Q: What does DFT-LDA give for Cd₂Se₄TeZn₃ [#44] (remark: doubtful: the gap is so narrow that the bands may be inverted)?
A: The directional harmonic mean hole mass ⟨1/m_h*⟩⁻¹ is 0.087 mₑ.

Q: What does PBE+D2 give for Mo2Se3Te [P3m1]?
A: The directional harmonic mean hole mass ⟨1/m_h*⟩⁻¹ is 1.104 mₑ.

Q: What does DFT (PBE) give for SeTeZn₂ [#156]?
A: The directional harmonic mean hole mass ⟨1/m_h*⟩⁻¹ is 0.196 mₑ, the G_VRH is 23.42 GPa, the VRH-averaged elastic modulus E is 60.42 GPa, the elastic stiffness coefficient c11 is 80.93 GPa and the elastic stiffness coefficient c12 is 34.83 GPa.

Task: estimate the rSCAN result for BaSrTi2O6 [I4mm] (remark: doubtful).
Answer: directional harmonic mean hole mass ⟨1/m_h*⟩⁻¹ 1.197 mₑ

Q: What does DFT (PBE) give for lithium hexafluoroplatinate(IV) [#136] (+3% equibiaxial strain in (001)) (remark: doubtful)?
A: The directional harmonic mean hole mass ⟨1/m_h*⟩⁻¹ is 7.725 mₑ.

Q: What does RPBE give for CuKN₂Ti [#115]?
A: The directional harmonic mean hole mass ⟨1/m_h*⟩⁻¹ is 1.615 mₑ.

Q: What does DFT (PBEsol) give for high quartz (silica) (remark: doubtful)?
A: The directional harmonic mean hole mass ⟨1/m_h*⟩⁻¹ is 2.946 mₑ.

Task: estimate the DFT (PBE) result for cubic cesium lead bromide [#221] (-1.2% uniaxial strain parallel to [110]).
Answer: directional harmonic mean hole mass ⟨1/m_h*⟩⁻¹ 0.180 mₑ, ΔE vs. the undeformed cell 0.285 meV atom⁻¹ and stress along the uniaxial loading direction (positive for tension) -0.174 GPa
When unstrained CsPbBr3 (Pnma) is measured, the hole mass is 0.26 m_e (angle-resolved photoelectron spectroscopy).

Task: estimate the DFT (PBEsol) result for Mg₃N₄Zn₃ [#10].
Answer: directional harmonic mean hole mass ⟨1/m_h*⟩⁻¹ 0.368 mₑ

Q: What does DFT (PBEsol) give for Rb2AgI3 [P-3m1] (on the lattice of K2AgI3) (remark: doubtful)?
A: The directional harmonic mean hole mass ⟨1/m_h*⟩⁻¹ is 1.557 mₑ.

Q: What does DFT (PBEsol) give for Al₂BaHfO₆ [#121]?
A: The directional harmonic mean hole mass ⟨1/m_h*⟩⁻¹ is 0.959 mₑ.

Q: What does DFT (PBEsol) give for YGa5N6 [P-3m1] (remark: doubtful)?
A: The directional harmonic mean hole mass ⟨1/m_h*⟩⁻¹ is 0.987 mₑ.